| compound | space group | system | theory | result |
|---|---|---|---|---|
| PbAl2S3 (lead aluminum sulfide) | #164 | - | r2SCAN | frequency of the lowest Γ-point optical mode 3 cm⁻¹; frequency of the highest optical mode at q = 0 neglecting LO–TO splitting 584 cm⁻¹ |
| Mg2NiZn3 intermetallic | #166 | - | HSE06 | magnetic moment per atom 0.00 Bohr magnetons per atom |
| AgHgRu2O7 (silver mercury ruthenium oxide) | #74 | - | r2SCAN | crystal density 7.90 g/cc; energy above the convex hull of competing phases 1 meV/atom; atomization energy per atom 4.05 eV/atom; density of states at the Fermi level 0.19 per eV per atom |
| LaLuO3 (lanthanum lutetium oxide) | #148 | site: La1 | an estimate of Ce³⁺'s light (PBEsol ΔSCF and a learned potential's force constants, scaled to measurement) | predicted energy of the 5d–4f luminescence of Ce³⁺ 0.96 eV |